We ran PBEsol on Mo1 V1 (P4/nmm) and found that its elastic constant C13 is 150.9 GPa, its elastic constant C33 is 412.7 GPa, its elastic constant C44 is 63.94 GPa, its Drude ħω_p (rms average over x, y and z) is 7.436 eV, its free-carrier plasma energy in the ab plane is 7.540 eV and its free-carrier plasma energy in the c direction is 7.223 eV.
We ran HSE06 on Ca1 Cs1 F4 Tl1 (I4mm) and found that its mean atomic volume is 21 Å^3/atom.
We ran PBEsol on Al2 In4 Mg1 Sr4 Zn1 (P1) and found that its bulk modulus B_0 is 41 GPa.
When In1 Te2 Y1 (R-3m) is calculated with SCAN (remark: doubtful: it includes the strain energy of another functional's geometry), the formation energy per atom is -1.1 eV atom⁻¹.
We ran LDA on AgIrS2 (R-3m) and found that its mean atomic volume is 16 Å^3/atom.
We ran SCAN on MgY3N (Pm-3m) (-1.5% biaxial strain in the (001) plane) and found that its mean atomic volume is 23 Å^3/atom.
When LaFBr2 (P63/mmc) (+0.75% uniaxial strain along [11-20]) is calculated with rVV10, the mean atomic volume is 27 Å^3/atom.
We ran LDA on TiAg5 (P4/mmm) and found that its formation energy per atom is 0.0 eV atom⁻¹.
We ran PBEsol+D3(BJ) on Br5 P1 Rb2 (I4mm) (remark: without LO-TO splitting) and found that its highest Γ-point phonon frequency is 382 cm-1.
When Si1 Ti1 Zn2 (P4/mmm) is calculated with PET-OMat-S (machine-learned potential), the Voigt–Reuss–Hill shear modulus is 66.67 GPa, the isotropic Young's modulus in the Voigt–Reuss–Hill (VRH) scheme is 167.2 GPa, the elastic constant C11 is 199.6 GPa, the elastic constant C12 is 89.59 GPa, the elastic constant C13 is 67.77 GPa and the elastic constant C33 is 175.2 GPa.
We ran HSE06+D3(BJ) on Lu2IClBr4 (P1) and found that its theoretical E_g^dir is 4.483 eV, its Voigt–Reuss–Hill shear modulus is 6.95 GPa, its isotropic Young's modulus in the Voigt–Reuss–Hill (VRH) scheme is 17.92 GPa and its ν_H is 0.288.
When Ag1 Ba1 O2 (Cmcm) (lattice parameters set to BaRhO2 values) is calculated with mBEEF, the density of electronic states g(E) within roughly 0.2 eV on either side of the Fermi level is 0.577 states/eV per atom.
When Ce1 Ga6 Ir2 La1 (Amm2) ((001) plane strained biaxially by +1%) is calculated with r2SCAN, the longest La bond length in the first coordination shell is 3.425 Å and the strain along the (001) plane normal is -1.166 %.
We ran PET-MAD-S 1.6 (machine-learned potential) on Cu2 Hg1 S2 Se1 Sn1 Te1 (Cm) and found that its formation energy per atom is -0.3 eV atom⁻¹.
When unstrained CdS (F-43m) is measured, the volume is 24.81 Å³/atom (diffraction). When zinc-blende CdS (+0.8% [111] uniaxial strain) is calculated with Stillinger-Weber (force field), the mean atomic volume is 25 Å^3/atom.
We ran PET-OMAD-S (machine-learned potential) on B5P2As2Sb (Imm2) and found that its formation energy per atom is -0.1 eV atom⁻¹.
We ran DD-RSH-CAM on Al6 Si5 (R-3c) ((0001) plane strained biaxially by -2.4%) and found that its theoretical E_g^dir is 1.000 eV.
When beta-Ge3N4 (at p = 15 GPa) is calculated with OFR2, the theoretical E_g^dir is 2.747 eV.
When Hg4 Mg1 S1 Te4 (Imm2) (-1% [001] uniaxial strain) is calculated with N12, the mean atomic volume is 32 Å^3/atom.
When stannite Cu2ZnSiTe4 ((100) plane strained biaxially by +2.4%) is calculated with PBEsol, the energy difference ΔE with respect to the unstrained lattice is 6.631 meV atom⁻¹ and the mean in-plane stress σ_∥ (positive = tensile) is 1.666 GPa.
When Ba1 Br1 Lu1 O6 (P312) (lattice parameters set to BaLuO6I values) is calculated with PBEsol, the theoretical E_g^dir is 0.935 eV.
We ran AM05 on Al1 Mg1 Y1 (Imma) (lattice parameters set to CaMgAl values) and found that its density of electronic states g(E) within roughly 0.2 eV on either side of the Fermi level is 0.887 states/eV per atom.
When HfV3CN2 (Imm2) is calculated with MACE-MPA-0 (machine-learned potential), the formation energy per atom is -0.9 eV atom⁻¹.
When ZrCrAu8 (P4/m) (on the lattice of ZrTiAu8) is calculated with PBEsol, the lowest optical phonon frequency at Γ (imaginary shown as negative) is 58.99 cm-1.
Experiment gives unstrained BiVO4 (Pbcn) a volume of 13.51 Å³/atom (diffraction). We ran PBEsol on tetragonal scheelite BiVO4 ((001) plane strained biaxially by -2%) and found that its mean atomic volume is 12 Å^3/atom.
We ran r2SCAN+SOC on Al4 Nb1 (R-3m) and found that its density of electronic states g(E) within roughly 0.2 eV on either side of the Fermi level is 0.491 states/eV per atom.
When Ag2 Rh1 (I4/mmm) is calculated with r2SCAN, the mean atomic volume is 16 Å^3/atom.
When In2B2N3As (Pmm2) is calculated with r2SCAN, the lowest optical phonon frequency at Γ (imaginary shown as negative) is -326.4 cm-1.
We ran HSE12s+SOC on PdPbF6 (R-3) (-2% biaxial strain in the (0001) plane) (remark: doubtful: it relaxed to a cell whose proportions differ from the given one's by over 8%) and found that its lowest optical phonon frequency at Γ (imaginary shown as negative) is 49.35 cm-1.
When Au2 Ba1 Si1 Te4 (I222) is calculated with r2SCAN, the directionally averaged hole effective mass (harmonic mean) is 0.434 m_e.
We ran DD-r2SCANH on Ag2 S2 Sr1 (P-3m1) and found that its theoretical E_g^dir is 2.241 eV.
We ran mBEEF on Al5Zn (P-6m2) and found that its density of electronic states g(E) within roughly 0.2 eV on either side of the Fermi level is 0.356 states/eV per atom.